formula	space group	system	method	volume [Å³ per atom]	experiment
CsTlHg2Sb2	P-3m1	-	r²SCAN	36.4	-
RuO2	P42/mnm	-	AM05	10.3	volume = 10.45 Å³/atom (diffraction)
C4H20Cl6Ir2O6	P-1	+0.8% biaxial strain in the (001) plane	r²SCAN+D3(BJ)-ATM	11.1	-
TiCs3F6	I4/mmm, no. 139	-	GGA-PBEsol	21.6	-
Co2TaSi2	I4/mmm	+2.4% biaxial strain in the (100) plane	r²SCAN	12.8	-
ordered Zn0.6Cd0.2Hg0.2Se0.2Te0.8	Pm, no. 6	-	GGA-PBEsol	29.3	-
CoPt4Ni3Si4	Pm	-	GGA-PBEsol	12.5	-
Sn2HfSSe5	P3m1, no. 156	+1.5% uniaxial strain along [1-100]	HSE06+D3	26.1	-
LiTiPtGa	P-43m	-	r²SCAN	14.5	-
C5H13N3O3	P-1, no. 2	+1% biaxial strain in the (001) plane	PET-OMat-S+D3(BJ) (machine-learned potential)	9.0	unstrained C5H13N3O3 (P-1): volume = 9.02 Å³/atom (120 K, diffraction)
C49 HfGe2	-	-1.5% uniaxial strain along [100]	GGA-PBEsol	17.4	unstrained HfGe2 (Cmcm): volume = 18.03 Å³/atom (diffraction)
bcc Cu	-	at 2 GPa	GGA-PBEsol	11.3	Cu (Fm-3m) at ambient pressure: volume = 11.49 Å³/atom (180 K, diffraction)
BaInCuS3	Cmcm	-	r²SCAN	22.2	-
C4H5BrIN3	P-1	-	r²SCAN+D3(BJ)	13.8	-
TaNb2VN4	Pmm2	at 9 GPa	PET-MAD-S 1.6 (machine-learned potential)	10.0	-
Si5Ge6C	P3m1	-	PET-OMAD-S (machine-learned potential)	19.7	-